DFT results

hexagonal BaHSBr in P6_3mc, hexagonal by r2SCAN+rVV10 => calculated band gap 3.98 eV
double perovskite InNaCs2Cl6 by DD-RSH-CAM with spin-orbit coupling => calculated band gap 6.69 eV; vs experiment: optical gap 4.9 eV (powder, UV-vis absorption)
rhombohedral CuTlSb2Te4 in R3m, rhombohedral by DFT (r2SCAN) => calculated band gap 0.59 eV
rhombohedral Ho3O4Cl in R-3m, rhombohedral by r2SCAN+D4 (remark: 4f levels left out) => calculated band gap 4.78 eV
rhombohedral TlNa3F6 in R3, rhombohedral by hybrid DFT (HSE06) => calculated band gap 5.47 eV
trigonal Mg6Ca2SrN6 in P-3m1, trigonal by DFT (r2SCAN) => calculated band gap 2.49 eV
rhombohedral PI3 in R3, rhombohedral by hybrid DFT (HSE06) => calculated band gap 2.69 eV
enargite-type Cu3PS4 by DFT (r2SCAN) => calculated band gap 1.39 eV
monoclinic K2(HTeO3)2·H2O in P2_1, monoclinic, nonmagnetic calculation by r2SCAN+rVV10 => calculated band gap 3.46 eV
trigonal KInSe2O6 in P-3, trigonal by hybrid DFT (HSE06) => calculated band gap 4.74 eV
tetragonal Ta2ZnO6 in P4_2/mnm, tetragonal by r2SCAN+D4 => calculated band gap 3.46 eV; vs experiment: Ta2ZnO6 (Pbcn): band gap 4.36 eV
BaCdSbH in P3m1, start: r²SCAN by GW (G0W0@r2SCAN) => calculated band gap 1.76 eV